Computed values

PET-OMat-S (machine-learned potential) predicts that In substituting for Ge (next to 3 Ge and 1 Sn) in SnGe3 [P63mc] (1 in 24) has a substitutional energy of 0.30 eV.
PBE0@PBE predicts that the (110) surface of CsCl-type RbBr [Pm-3m] (14.4 Å film) has an ionization potential of 6.51 eV.
PET-OMat-S (machine-learned potential) predicts that a neutral germanium-site vacancy (V$_\text{Ge}$) in rhombohedral GeSe (32-atom cell, Ge-rich) (remark: doubtful: it includes the strain energy of another functional's geometry) has a ΔE$_{f}$ of 0.29 eV.
DFT-LDA predicts that ZB InP (remark: doubtful: it includes the strain energy of another functional's geometry) has a ΔH$_{f}$ of -0.20 eV per atom. Experiment gives it a formation enthalpy of -75 kJ/mol (298 K, thermochemical tables).
DFT-LDA predicts that Nb$_{2}$O$_{5}$ [#59] has an atomic volume of 13.6 Å3/atom. As measured, Nb2O5 (C2/c) has a volume of 11.91 Å³/atom (diffraction).
r²SCAN+D3(BJ) gives a neutral sulfur-site vacancy (V$_\text{S}$) (site 4 of 5) in Mo$_{4}$S$_{5}$Te$_{3}$ [#156] (36-atom cell) a theoretical HOMO-LUMO energy gap ΔE$_{HL}$ of 0.000 eV.
DFT-LDA gives SeS$_{3}$ [#229] a theoretical energy band gap of 0.00 eV.
PBE+D3(BJ) predicts that the (1 1 0) face of Hg$_{2}$SeTe [#26] (11.6 Å film) has an electron affinity χ of 4.70 eV.
PET-OMat-S (machine-learned potential) predicts that BiAgO$_{2}$ [#12] has an atomic volume of 19.0 Å3/atom.
rVV10 predicts that the (100) surface of RuB2 [Pmmn] (4.3 Å film) (remark: doubtful) has a density of states N(E) averaged over approximately E$_{F}$ ± 0.2 eV of 0.455 states/eV per atom.
DFT (PBEsol) gives Si6CN7 [P1] (close pair) (remark: doubtful) a total spin magnetic moment of the cell of 2 μB.
RPBE predicts that tellurium on the chlorine site (Te$_\text{Cl}$) in a sheet of PbCl$_{2}$ (4.17% Te) (remark: doubtful) has a work function Φ of 6.35 eV.
r²SCAN+rVV10 gives chlorine on the sulfur site (Cl$_\text{S}$) (site 3 of 3) in Mo$_{4}$S$_{3}$Te$_{5}$ [#8] (1 in 6) (remark: doubtful) a total spin magnetic moment of the cell of 0.249 μB and a largest atomic spin magnetic moment of 0.220 μB.
PW91 gives neutral antisite gallium on the boron sublattice (Ga$_\text{B}$) in calcite-type GaBO$_{3}$ (40-atom cell, from the pure elements) (remark: doubtful: it includes the strain energy of another functional's geometry) a ΔE$_{f}$ of 3.37 eV.
DFT (PBE) predicts that TiNbO$_{4}$ [#119] has a net magnetic moment μ of 0.11 μB/atom.
r2SCAN meta-GGA gives WMg$_{2}$CaO$_{6}$ [#14] a mean nearest-neighbour (NN) distance of calcium for a coordination number of 6 of 2.366 Å and a mean nearest-neighbour (NN) distance of magnesium for a coordination number of 6 of 2.190 Å.